According to SevenNet-0 (machine-learned potential), AgTaO3 (R-3c) (+3% uniaxial strain along [1-100]) has a volume of 12.6 Å^3/atom. Experimentally, unstrained AgTaO3 (R3c) has a volume of 12.10 Å³/atom (diffraction). At the vdW-DF-cx level, Ta3VS10 (P4mm, No. 99) (4 GPa) (remark: doubtful) shows a largest on-site spin moment of 0.239 μB. According to DFT-LDA, LaLuO3 (P3m1, No. 156) (in the LaScO3 lattice) (remark: doubtful) has an average electron effective mass of 1.21 m₀. According to PET-OMat-S (machine-learned potential), PtCo3SnS2 (R-3m, No. 166) has a volume of 15.0 Å^3/atom.